Benchmark for HoMnO3 (Pnma)

### Highest zone-center phonon (calculated without LO-TO splitting)
| source | value | notes |
|---|---|---|
| lab | 615 cm⁻¹ | powder, polarized micro-Raman at room temperature |
| r2SCAN+U | 626 cm⁻¹ | calculated |